Calculations on LiO4I in I41/a with SevenNet-0 (machine-learned potential) yield a bulk elastic modulus of 20 GPa.

Calculations on ordered CdSe<sub>0.2</sub>Te<sub>0.8</sub> in R3m, rhombohedral with PET-OMAD-S (machine-learned potential) yield a bulk elastic modulus of 41 GPa.

Calculations on Sr2AlMnO5F in Pmmm with PBEsol (remark: not the ground state) yield a bulk elastic modulus of 170 GPa.

With SevenNet-0+D3(BJ) (machine-learned potential), we obtain for InSrLi₃Te₄ in P4̄3m a bulk elastic modulus of 26 GPa.

With PBEsol, we obtain for Cs2InSbBr6 in Fm-3m a bulk elastic modulus of 19 GPa.

Calculations on ordered Al<sub>0.2</sub>Sc<sub>0.8</sub>N in I4/m, tetragonal with PBEsol yield a bulk elastic modulus of 218 GPa.

In the lab, PbTiO3 (P4mm) shows a bulk modulus of 82.4 GPa (tetragonal perovskite, powder, 298 K, Birch-Murnaghan fit, K0' fixed at 4, diamond-anvil X-ray diffraction). Calculations on tetragonal PbTiO3 in P4mm with PBEsol yield a bulk elastic modulus of 81 GPa.

Calculations on TiTa<sub>2</sub>NbN<sub>4</sub> in R3m, rhombohedral with PET-MAD-S 1.6 (machine-learned potential) yield a bulk elastic modulus of 239 GPa.

With PBE, we obtain for Nb<sub>3</sub>Cr<sub>2</sub>N<sub>5</sub> in C2/m, monoclinic a bulk elastic modulus of 272 GPa.

Calculations on PbZnS2 in R-3m with PBE yield a bulk elastic modulus of 67 GPa.

With PET-OMat-S (machine-learned potential), we obtain for Co4HfAl3 in Im-3m a bulk elastic modulus of 166 GPa.

Calculations on Sc<sub>2</sub>InGaO<sub>6</sub> in P-6m2, hexagonal with SevenNet-0 (machine-learned potential) yield a bulk elastic modulus of 163 GPa.

With MACE-MPA-0 (machine-learned potential), we obtain for Ta6GeSi in Pm-3 a bulk elastic modulus of 241 GPa.

With PBE, we obtain for palladium sulfide in Fm-3m, cubic a bulk elastic modulus of 125 GPa.

Calculations on ordered Ta<sub>0.5</sub>Nb<sub>0.5</sub>Co<sub>2</sub> in P-6m2, hexagonal with PET-OMat-S (machine-learned potential) yield a bulk elastic modulus of 208 GPa.

With MACE-MPA-0 (machine-learned potential), we obtain for Sn2PbSi in R3m a bulk elastic modulus of 39 GPa.

Calculations on RhTe in P63/mmc with PBEsol yield a bulk elastic modulus of 146 GPa.

Measurements on Fe (Fm-3m) find a bulk modulus of 127 GPa (fcc, zero-pressure value from linear pressure fit, synchrotron X-ray diffraction). Calculations on gamma-iron with MACE-MPA-0 (machine-learned potential) (remark: not the ground state) yield a bulk elastic modulus of 63 GPa.

Calculations on Al<sub>3</sub>NP<sub>2</sub> in P3m1, trigonal (with the lattice vectors of Ga<sub>3</sub>NP<sub>2</sub>) with PBEsol yield a bulk elastic modulus of 97 GPa.

Calculations on La2RuAlO6 in P4/mmm with PET-OMat-S (machine-learned potential) yield a bulk elastic modulus of 190 GPa.

With MACE-MPA-0 (machine-learned potential), we obtain for Cu<sub>2</sub>InScO<sub>4</sub> in C2/m, monoclinic a bulk elastic modulus of 118 GPa.

Calculations on Cs2NaF3 in P-3m1 with PBEsol yield a bulk elastic modulus of 29 GPa.

In the lab, CsCaF3 (Pm-3m) shows a bulk modulus of 50.9 GPa (from measured elastic constants). Calculations on cubic perovskite cesium calcium fluoride with PET-OMat-S (machine-learned potential) yield a bulk elastic modulus of 47 GPa.

Calculations on BaAlGaO<sub>3</sub>H<sub>2</sub> in P-62c, hexagonal with SevenNet-0 (machine-learned potential) yield a bulk elastic modulus of 77 GPa.

With PET-OMat-S (machine-learned potential), we obtain for NaLaVO<sub>4</sub> in I4mm, tetragonal a bulk elastic modulus of 122 GPa.

Calculations on ordered Mg<sub>0.75</sub>Zn<sub>0.25</sub>Se in Cmmm, orthorhombic with SevenNet-0 (machine-learned potential) yield a bulk elastic modulus of 68 GPa.

With PET-OMAD-S (machine-learned potential), we obtain for ordered Ba<sub>0.5</sub>Ca<sub>0.5</sub>Al<sub>4</sub> in C2/m, monoclinic (remark: doubtful) a bulk elastic modulus of 52 GPa.

Calculations on TaIrAl<sub>2</sub> in I-4m2, tetragonal with MACE-MPA-0 (machine-learned potential) yield a bulk elastic modulus of 210 GPa.

With PBE, we obtain for Sn<sub>2</sub>CdSeTe<sub>2</sub> in P3m1, trigonal a bulk elastic modulus of 45 GPa.

Calculations on TiPN<sub>3</sub> in Amm2, orthorhombic with AM05 yield a bulk elastic modulus of 183 GPa.

With SevenNet-0+D3(BJ) (machine-learned potential), we obtain for Cd<sub>2</sub>MnZnTe<sub>4</sub> in Cm, monoclinic a bulk elastic modulus of 41 GPa.

With PBEsol, we obtain for SnGe<sub>2</sub>C<sub>3</sub> in Cm, monoclinic a bulk elastic modulus of 164 GPa.